C10H11BrO (P21): theory against experiment

### Volume
| source | value | notes |
|---|---|---|
| r2SCAN+rVV10 | 9.43 Å³/atom | calculated |
| measured | 9.86 Å³/atom | 100 K, diffraction |